First-principles data

1. L10 FeNi, +1% uniaxial strain along [100], other dimensions held: GGA-PBE net magnetic moment μ 1.64 μB/atom; vs expt.: unstrained Fe0.5Ni0.5 (alloy, Fm-3m): saturation moment per atom 1.69 μB (experimental value quoted from Swartzendruber et al.)
2. AgCo7O8 (R-3m): AM05 net magnetic moment μ 0.03 μB/atom
3. AgFeZr2F11 (C2/m): PBE+U net magnetic moment μ 0.27 μB/atom
4. GdFeO3-type VLaO3, -0.5% biaxial strain in the (001) plane: GGA-PBEsol net magnetic moment μ 0.40 μB/atom
5. SrCaRu2O6 (I-42m), +3% uniaxial strain along [110]: HSE06+D3(BJ)-ATM net magnetic moment μ 0.40 μB/atom
6. Zn4Ni2Na2O7 (P42/mnm, no. 136): r²SCAN net magnetic moment μ 0.00 μB/atom
7. Cr2PBr2I (Pmm2, no. 25), spins alternating (110) planes: rev-vdW-DF2 net magnetic moment μ 0.00 μB/atom
8. VAu4 (I4/m), +1.2% biaxial strain in the (110) plane: GGA-PBEsol net magnetic moment μ 0.40 μB/atom; vs expt.: unstrained VAu4 (Ni4Mo type, I4/m): saturation moment per atom 0.184 μB
9. NiCo4Fe5 (P4/mmm, no. 123): GGA-PBEsol net magnetic moment μ 2.12 μB/atom; vs expt.: NiCo4Fe5 (alloy, Im-3m): saturation moment per atom 2.126 μB (300 K, VSM saturation at room temperature)
10. OsNbLi2O6 (R3, no. 146): GGA-PBE net magnetic moment μ 0.23 μB/atom
11. Co4GaGe3 (R3), -2% biaxial strain in the (11-20) plane: LDA net magnetic moment μ 0.03 μB/atom
12. Cr2CdS4 thiospinel, -1% biaxial strain in the (001) plane: GGA-PBEsol net magnetic moment μ 0.86 μB/atom; vs expt.: unstrained Cr2CdS4 (spinel, Fd-3m): saturation moment per atom 0.843 μB